At the HLE17 level, Ga2 In1 N4 Y1 (I-4) shows a harmonic average of the effective mass of holes over crystal directions of 1.465 mₑ.

According to PBEsol, HfGeO4 (I41/amd) (on the lattice of HfSiO4) has a calculated E_g^dir of 4.962 eV.

At the r2SCAN level, F6 Li1 Tl1 Zr1 (P312) shows a lattice parameter a of 5.414 Å, a c of 6.047 Å, a density of 4.506 g/cm³, a ⟨d_NN⟩ of 2.108 Å, a smallest first-neighbour distance of fluorine of 2.017 Å and a longest F bond length in the first coordination shell of 2.042 Å.

According to r2SCAN, Li3PO4 (I-42m) has a calculated bandgap of 6.81 eV. In the lab, Li3PO4 (Pnma) shows an optical gap of 8.37 eV (single crystal, 78 K, optical absorption edge at K = 100 cm-1).

According to r2SCAN, In2 Pd1 Zn3 Zr2 (P-4m2) has an electronic density of states near the Fermi level (within about 0.2 eV) of 0.418 states/eV per atom.

At the HSE06 level, ScSbO4 (P21/c) (remark: doubtful: it includes the strain energy of another functional's geometry) shows an enthalpy of formation of -2.42 eV/atom.

At the LDA level, B1 Ni2 (P6_3/mmc) shows an enthalpy of formation of -0.15 eV/atom. Experimentally, B1 Ni2 (tetragonal, I4/mcm) has a formation enthalpy of -63.8 kJ/mol (298 K).

According to PBEsol, Br5 Cl1 Pb2 Sr1 (Cm) (same cell size and shape as CaPb2Br5Cl) (remark: without LO-TO splitting) has a maximum zone-center phonon frequency (no LO-TO splitting) of 203 1/cm.

According to PBEsol, Cu1 Sc2 Zr2 (I4/mmm) has an enthalpy of formation of -0.09 eV/atom.

According to r2SCAN, fluorite-type AuIn2 has a lattice parameter a of 6.575 Å, a density of 9.967 g/cm³ and a ⟨d_NN⟩ of 2.847 Å. When AuIn2 (Fm-3m) is measured, a = 6.515 Å (fluorite type) and the density is 10.3 g/cm³.

According to r2SCAN, Al1 Ti3 (Fmmm) has an electronic density of states near the Fermi level (within about 0.4 eV) of 0.998 states/eV per atom.

At the HSE06+BSE level, CaSO4 (I41/amd) shows an E_b^exc of the direct-exciton ground state of 1.264 eV and a BSE refractive index at 589 nm of 1.726. In experiments on CaSO4 (Cmcm), the refractive index is 1.57 (anhydrous).

According to optB88-vdW, Au1 Ba2 Pt1 (Amm2) (at a pressure of 3 GPa) has a calculated bandgap of 0.00 eV.

At the r2SCAN level, Br6 In1 Na2 Sc1 (R3) shows a volume per atom of 31.7 Å³/atom.

According to TASK, Ga6 S1 Se5 (P3m1) (at a pressure of 1.5 GPa) has a calculated E_g^dir of 2.204 eV.

According to r2SCAN, Hg1 Mg4 Se2 Te3 (Imm2) has an enthalpy of formation of -1.03 eV/atom.

At the HSE06 level, Ag2 Cu1 Lu3 O6 (C2/m) shows a density of 8.062 g/cm³, a ⟨d_NN⟩ of 2.040 Å, a lattice parameter a of 5.957 Å, a b-axis length of 10.29 Å, a c of 6.359 Å and an interaxial angle β in the conventional cell of 108.0 degrees.

According to rVV10, Hf2 S3 Se3 Ti1 (P3m1) has an enthalpy of formation of -1.40 eV/atom.

At the PBEsol level, Hf1 Pt1 (P2_1/m) (remark: doubtful: it relaxed to a cell whose proportions differ from the given one's by over 8%) shows a volume per atom of 18.3 Å³/atom. When Hf1 Pt1 (Pm-3m) is measured, the volume is 16.85 Å³/atom (diffraction).

At the HSE06 level, F3 Rb1 Ta1 (Pm-3m) (remark: doubtful: the cells may be in different spin or electronic states, so their differences needn't come from the stated change) shows a volume per atom of 16.1 Å³/atom.

At the HSE12s level, AuCu (Pmmn) (remark: doubtful: it relaxed to a cell whose proportions differ from the given one's by over 8%) shows a volume per atom of 15.1 Å³/atom. In experiments on AuCu (P4/mmm), the volume is 14.39 Å³/atom (diffraction).

According to PET-OMat-S (machine-learned potential), Ga1 Hf3 Zn2 (P4/mmm) has a lowest q = 0 optical phonon frequency ν_opt (minus sign if imaginary) of 66.10 1/cm.

According to HSE12s, Co2 Mo5 W1 (P-4m2) has a calculated bandgap of 0.00 eV.

At the r2SCAN level, C1 Ni3 Zn1 (Pm-3m) shows a lattice parameter a of 3.732 Å, a density of 8.096 g/cm³, a ⟨d_NN⟩ of 2.021 Å and an average distance between Ni and its 2 nearest neighbours of 1.866 Å.